zinc-blende silicon carbide, (110)-oriented surface, H-terminated 6.2 Å slab | r2SCAN | computed VBM–CBM gap: 2.85 eV [lab value: bulk SiC (β, sphalerite, F-43m): band gap 2.3 eV (298 K)]
NiW (P4/mmm), (110)-oriented surface, 7.5 Å thick | PBE | computed VBM–CBM gap: 0.00 eV
HfNbO4 (Pmmn), (010) surface, 7.2 Å film | r2SCAN | computed VBM–CBM gap: 0.19 eV
Al4InN10Sc4Y (P-1) | PBE | computed VBM–CBM gap: 1.00 eV
WMoN2 (P3m1), (11-20) surface, 4.3 Å film | r2SCAN | computed VBM–CBM gap: 0.00 eV
ordered PbZr0.5Ti0.5O3 (Amm2) | PBE0 | computed VBM–CBM gap: 4.03 eV
ordered SnTe0.125S0.375Se0.5, sheet | LDA | computed VBM–CBM gap: 0.63 eV
3R-molybdenum disulfide, sheet, 3L | HSE06@PBE | computed VBM–CBM gap: 1.51 eV
GaO3Sc (R-3) | r2SCAN | computed VBM–CBM gap: 4.72 eV
Ga2SeS, sheet | HSE06 | computed VBM–CBM gap: 3.09 eV
WMoS2Se2 (Cm) | PBE+D3(BJ) | computed VBM–CBM gap: 0.76 eV [lab value: WMoS2Se2 (alloy, P63/mmc): optical gap 1.74 eV (nanostructure, UV-Vis absorbance)]
In2Ga4AsN5 (Cm) | PBE | computed VBM–CBM gap: 0.00 eV